Calculated properties

We ran HSE on SrHfO$_3$ (space group R$\bar{3}$c) and found that its atomic volume is 13.7 Å³ per atom. We ran HSE on Y$_3$Co$_2$Ni (space group P4/mmm) and found that its atomic volume is 20.4 Å³ per atom. When WNiCuAl (space group F$\bar{4}$3m) is calculated with GGA-PBEsol, the atomic volume is 12.9 Å³ per atom. When ordered In$_{0.75}$Ga$_{0.25}$P (space group P3m1) is calculated with GGA-PBEsol, the atomic volume is 24.1 Å³ per atom. We ran LDA on HgCu (space group P$\bar{6}$m2) and found that its atomic volume is 16.0 Å³ per atom. We ran HSE on Mg$_2$TiAl (space group F222) and found that its atomic volume is 19.3 Å³ per atom. We ran LDA on AgInSe$_2$ (space group R$\bar{3}$m) and found that its atomic volume is 21.2 Å³ per atom. Measurements on AgInSe2 (I-42d) find a volume of 27.27 Å³/atom (diffraction). When Rb$_2$CaZnF$_6$ (space group Fm$\bar{3}$m) is calculated with r²SCAN, the atomic volume is 15.6 Å³ per atom. When VPd (space group Pmma) (+1.5% [100] uniaxial strain) is calculated with MACE-MPA-0 (machine-learned potential), the atomic volume is 14.4 Å³ per atom. We ran B3LYP on Cu2ZnTiS2Se2 (space group Fmm2) and found that its atomic volume is 21.7 Å³ per atom. We ran HSE on Cd$_2$GeO$_4$ (space group I$\bar{4}$2m) and found that its atomic volume is 16.4 Å³ per atom. Measurements on Cd2GeO4 (Pnma) find a volume of 13.54 Å³/atom (diffraction). When Ag$_2$Au$_2$SnSb (space group P4mm) is calculated with MACE-MPA-0 (machine-learned potential), the atomic volume is 21.2 Å³ per atom. When ZrTeHBr (space group R3m) is calculated with LDA, the atomic volume is 20.0 Å³ per atom. We ran r²SCAN+rVV10 on MoRu2Ni (space group P4/mmm) and found that its atomic volume is 13.1 Å³ per atom. We ran r²SCAN+SOC on CsZn4Bi3 (space group P4/mmm, tetragonal) and found that its atomic volume is 30.0 Å³ per atom. When LaAuGa$_2$ (space group R$\bar{3}$m) (ε$_{biax}$ = +1.5% in the (0001) plane) is calculated with HSE, the atomic volume is 22.7 Å³ per atom. When Zr3S3Se2Te (space group P3m1) (-1.6% biaxial strain in the (0001) plane) is calculated with BEEF-vdW, the atomic volume is 26.2 Å³ per atom. When diamond-cubic Ge (space group Fd$\bar{3}$m) is calculated with GFN1-xTB (tight binding), the atomic volume is 24.4 Å³ per atom. As measured, it has a volume of 22.63 Å³/atom (diffraction). When CoCu$_5$ (space group C2/m) is calculated with GGA-PBEsol, the atomic volume is 11.2 Å³ per atom. When CsBiN (space group C2/m) is calculated with GGA-PBEsol, the atomic volume is 36.2 Å³ per atom. When ordered Sc$_{0.8}$Ga$_{0.2}$N (space group Immm) is calculated with GGA-PBEsol, the atomic volume is 10.8 Å³ per atom. When ordered Mg$_{0.5}$Zn$_{0.5}$O (space group P4/mmm) is calculated with MACE-MPA-0 (machine-learned potential), the atomic volume is 9.9 Å³ per atom. When Ti$_3$Si (space group Pmmn) is calculated with r²SCAN, the atomic volume is 15.4 Å³ per atom. When LiCd2InSe2S2 (space group Fmm2) is calculated with PET-OMat-S+D3(BJ) (machine-learned potential), the atomic volume is 25.3 Å³ per atom.